At the r2SCAN meta-GGA level, NiPtSn₂ (P-6m2, #187) shows a theoretical density of 10.95 g/cm^3, an energy relative to competing phases of 12 meV atom⁻¹, a cohesive energy (E_coh) of 4.63 eV atom⁻¹ and a N(E_F) of 0.42 per eV per atom.
At the r²SCAN (on a learned potential's structures, which DFT didn't relax again where its forces were small, with any size correction from that potential's own relaxations) level, Ba2YTaO6 (Fm-3m) (ion: Cu, by: interstitial, directions: 1) shows a Cu interstitial migration energy E_m of 1.36 eV.
According to r²SCAN+D4, ZrOF (P2₁/c, #14) has a mean atomic volume of 13.6 Å3/atom.
At the r2SCAN meta-GGA level, NaAl(CO3)(OH)2 (Imma) shows a mean atomic volume of 9.7 Å3/atom. Experimentally, it has a volume of 9.84 Å³/atom (diffraction).